FeC4O4·2H2O (R-3): calculated and measured properties

Volume: experiment: 12.18 Å³/atom (298 K, diffraction) | calculated: r2SCAN+U+rVV10 12.13 Å³/atom